First-principles data

monoclinic NiTeS in C2/m / derived from a Pourbaix diagram (r2SCAN, with tabulated energies of ions and oxides) / maximum Pourbaix decomposition energy per Ni atom at pH 0 from −0.2 to 0.2 V 0.75 eV